First-principles data

When ScAlP2 in P3m1 is calculated with DFT-PBE, the stiffness matrix element C13 is 54.98 GPa, the stiffness matrix element C33 is 104.9 GPa, the stiffness matrix element C44 is 10.81 GPa, the Poisson's ratio (Voigt–Reuss–Hill average) is 0.383, the longitudinal wave speed c_L in a polycrystal is 6.260 km s⁻¹ and the transverse elastic wave velocity in the polycrystal is 2.723 km s⁻¹.

When BCT-zinc(II) oxide (-0.75% [100] uniaxial strain) is calculated with HSE06@PBE, the calculated E_g is 2.60 eV. In experiments on unstrained ZnO (phase not stated), the band gap is 3.35 eV (bulk literature value).

We ran BLYP+U on cubic lead titanium oxide (Pmmm initial structure) and found that its mean atomic volume is 13.1 Å³ per atom. Experimentally, PbTiO3 (P4mm) has a volume of 12.67 Å³/atom (158 K, diffraction).

We ran PET-OMat-S (machine-learned potential) on Sr2NiVO6 in No. 123 and found that its mean atomic volume is 11.9 Å³ per atom.

We ran DFT-PBEsol on Zr3Mo3Si2 in R32 (+1% biaxial strain in the (0001) plane) and found that its lattice strain Δd/d_0 of the (0001) planes is -0.904 %.

When CoFe3B4 in No. 6 (biaxially strained by -1.2% in the (010) plane) is calculated with DFT-PBE, the electronic DOS in a window of about ±0.2 eV centered on the Fermi energy is 0.707 states/eV per atom, the spin polarisation of the electronic states near the Fermi level is -73.77 %, the maximum spin magnetic moment on a single atom is 1.235 μ_B, the E_strained − E_unstrained is 2.971 meV atom⁻¹ and the average in-plane normal stress (+ tensile, − compressive) is -4.949 GPa.

We ran vdW-DF-C09 on Ba2ZrSnO6 in No. 123 (remark: doubtful: it includes the strain energy of another functional's geometry) and found that its formation enthalpy is -3.18 eV atom⁻¹.

When C49 titanium disilicide in No. 63 (+1% [010] uniaxial strain) is calculated with DFT-PBE, the electronic DOS in a window of about ±0.2 eV centered on the Fermi energy is 0.271 states/eV per atom, the E_strained − E_unstrained is 0.632 meV atom⁻¹ and the applied uniaxial stress (σ > 0 for tension) is 1.677 GPa.

We ran DFT-r2SCAN on LaLuAl2O6 in No. 121 and found that its calculated E_g is 4.43 eV.

We ran WC on Pb2HfTiO6 in P4mm and found that its calculated lowest direct band-gap energy E_dir is 2.762 eV.

We ran DFT-PBEsol on GaAlN2 in P3m1 (+1.5% uniaxial strain along [1-100]) and found that its E_strained − E_unstrained is 2.267 meV atom⁻¹ and its applied uniaxial stress (σ > 0 for tension) is 4.558 GPa.

We ran DFT (LDA) on zinc-blende gallium(III) arsenide in No. 216 (+1.5% [110] uniaxial strain) and found that its E_strained − E_unstrained is 1.784 meV atom⁻¹ and its applied uniaxial stress (σ > 0 for tension) is 1.670 GPa.

We ran SCAN on Ag9In2Sn in No. 164 and found that its electronic DOS in a window of about ±0.4 eV centered on the Fermi energy is 0.286 states/eV per atom.

We ran DFT-r2SCAN on Pb3ZrHf2O9 in No. 123 and found that its crystallographic density D_x is 9.517 g/cm^3, its mean nearest-neighbor separation is 2.232 Å, its a-axis length is 4.132 Å, its lattice parameter c is 12.40 Å and its mean bond length between the Hf site and its 6 nearest neighbours is 2.063 Å.

When CdZnSe2 in No. 166 is calculated with DFT-PBE (remark: doubtful), the electronic DOS in a window of about ±0.2 eV centered on the Fermi energy is 0.223 states/eV per atom.

We ran DFT-PBEsol on NbMnC in No. 119 and found that its net magnetic moment μ is 0.66 μB/atom.